Crystal; Space group; Case; Theory; Average volume per atom [Å3/atom]; lab value
MoPI; P-6m2, hexagonal; -; rev-vdW-DF2; 20.7; -
SbNb2BiO10; Pm, monoclinic; -; r2SCAN; 14.0; -
TiSnS4; P-6m2; -; optB88-vdW; 21.1; -
BaSrTi2O6; Amm2, orthorhombic; +0.5% uniaxial strain along [100]; PET-MAD-S 1.6 (machine-learned potential); 12.5; -
InP; -; +2% uniaxial strain along [111]; GFN1-xTB (tight binding); 26.9; unstrained InP (F-43m): volume = 25.27 Å³/atom (diffraction)
MgZn; Pm-3m, cubic; at 2.5 GPa; PET-MAD-S 1.6 (machine-learned potential); 16.5; -
Pd5Ge2Si3; C2/m, monoclinic; at 6 GPa; PBEsol; 14.8; -
Ag3Cu3Sn2; Pm, monoclinic; -; PET-MAD-S 1.6 (machine-learned potential); 16.6; -
RhCu3; Cmme, orthorhombic; -; PBEsol; 12.3; -
Cd3CoMn8O16; C222, orthorhombic; -; PBE+U; 12.2; -
YSc2InN4; P2/m, monoclinic; -; LAK; 12.9; -
PdNi; R-3m, rhombohedral; -; CHGNet 0.3.0 (machine-learned potential); 13.4; -
TaGe; F-43m, cubic; -; PBE; 25.2; -
δ′-Ti2N; -; -; PBEsol; 12.3; volume = 12.58 Å³/atom (diffraction)
Li5Mn7O12; C2; -; PBE+U; 9.8; -
GaAlAs2; P3m1; -2% biaxial strain in the (0001) plane; SevenNet-0+D3(BJ) (machine-learned potential); 22.3; -
Al3As2PO12; C2; +0.8% uniaxial strain along [001]; CHGNet 0.3.0 (machine-learned potential); 14.8; -
Pb4HfZrSn2O12; Amm2, orthorhombic; -0.5% biaxial strain in the (100) plane; PBEsol; 13.9; -
Mg3Hg4S2Se5; R3m; -; PET-OMAD-S (machine-learned potential); 26.6; -
cubic YH3; -; +2.4% biaxial strain in the (001) plane; PET-OMat-S (machine-learned potential); 8.7; unstrained YH3 (P-3c1): volume = 9.57 Å³/atom (diffraction)
Al3As2Sb; Imm2, orthorhombic; -; PBE+D3(BJ); 24.7; -
Hf3MoN4; Imm2, orthorhombic; -; LDA; 10.7; -
MgNi3O4; R-3m, rhombohedral; at 3 GPa; MACE-MPA-0 (machine-learned potential); 9.5; -
wurtzite AlP; P63mc; +1% uniaxial strain along [1-100]; PET-OMAD-S (machine-learned potential); 20.6; -